First-principles data

fcc cobalt
functional: CHGNet 0.3.0 (machine-learned potential)
bulk modulus B: 121 GPa
lab value: bulk modulus 182 GPa (300 K)

γ-TiAl (space group P4/mmm)
functional: optB88-vdW
bulk modulus B: 114 GPa
lab value: TiAl (γ, P4/mmm): bulk modulus 110 GPa (298 K)

NaCaLaI6 (space group P312)
functional: PET-MAD-S 1.6 (machine-learned potential)
bulk modulus B: 19 GPa

Mg2SnSiO6 (space group Cm, monoclinic)
functional: GGA-PBEsol
bulk modulus B: 96 GPa

YLuSi2O7 (space group C2, monoclinic)
functional: GGA-PBEsol
bulk modulus B: 151 GPa

tantalum carbide (TaC) (space group P-6m2, hexagonal), using the TaN cell parameters
functional: PET-OMat-S (machine-learned potential)
bulk modulus B: 346 GPa
lab value: unstrained TaC (rock salt, Fm-3m): bulk modulus 283 GPa (single crystal, from measured single-crystal elastic constants)

Li3BiTe3 (space group R3c, rhombohedral)
functional: GGA-PBEsol
bulk modulus B: 19 GPa

Hg3SeTe2 (space group P3m1, trigonal)
functional: PET-OMAD-S (machine-learned potential)
bulk modulus B: 43 GPa

Mg6GaSb (space group P-6m2, hexagonal)
functional: PET-OMAD-S (machine-learned potential)
bulk modulus B: 41 GPa

Nb2S5 (space group C2/m, monoclinic)
functional: SevenNet-l3i5 (machine-learned potential)
bulk modulus B: 21 GPa

Cu (space group Fm-3m)
functional: PET-OMat-S (machine-learned potential)
bulk modulus B: 145 GPa
lab value: bulk modulus 138 GPa (293 K, 99.9% purity)

rock-salt scandium nitride (space group Fm-3m, cubic)
functional: GGA-PBE
bulk modulus B: 199 GPa
lab value: bulk modulus 221 GPa (powder, synchrotron XRD in a diamond anvil cell to 53.9 GPa)

In2GaAs3 (space group P3m1, trigonal)
functional: PET-MAD-S 1.6 (machine-learned potential)
bulk modulus B: 57 GPa

Ni3Cu3Sn2 (space group Pm, monoclinic)
functional: MACE-MPA-0 (machine-learned potential)
bulk modulus B: 135 GPa

marcasite-type ruthenium diphosphide (space group Pnnm, orthorhombic)
functional: GGA-PBEsol
bulk modulus B: 208 GPa

AuGaBr4 (space group C2/m, monoclinic)
functional: PET-OMat-S+D3(BJ) (machine-learned potential)
bulk modulus B: 14 GPa

rock-salt barium oxide (space group Fm-3m, cubic)
functional: PBE+SOC
bulk modulus B: 71 GPa
lab value: bulk modulus 70.7 GPa (298 K, adiabatic)

Cu2PbNP (space group P4/mmm, tetragonal)
functional: PET-OMat-S (machine-learned potential)
bulk modulus B: 82 GPa

Ge5C3 (space group P-43m, cubic)
functional: GGA-PBE
bulk modulus B: 121 GPa

zinc-blende SiGe (space group F-43m, cubic)
functional: GFN1-xTB (tight binding)
bulk modulus B: 76 GPa

Zr3Si5C4Ge4 (space group Pm, monoclinic)
functional: PET-OMAD-S (machine-learned potential)
bulk modulus B: 121 GPa

inverse perovskite Ba3PbO
functional: GGA-PBE
bulk modulus B: 34 GPa

wurtzite AlN (space group P63mc)
functional: MACE-MPA-0 (machine-learned potential)
bulk modulus B: 176 GPa
lab value: bulk modulus 205 GPa

gallium nitride (GaN) (space group P-6m2, hexagonal)
functional: rev-vdW-DF2
bulk modulus B: 89 GPa
lab value: GaN (wurtzite, P63mc): bulk modulus 210 GPa (Brillouin scattering)